KCrF3 (C2/m): calculated and measured properties

### Volume
| source | value | notes |
|---|---|---|
| DFT-r2SCAN | 14.48 Å³/atom | calculated |
| DFT-PBE | 15.24 Å³/atom | calculated |
| PET-OMat-S (machine-learned potential) | 15.45 Å³/atom | calculated |
| r2SCAN+U | 14.56 Å³/atom | calculated |
| lab | 14.55 Å³/atom | diffraction |

### Néel temperature
| source | value | notes |
|---|---|---|
| r2SCAN+U | 76 K | calculated |
| lab | 79.5 K | where incommensurate order sets in, from the heat capacity, on a polycrystal |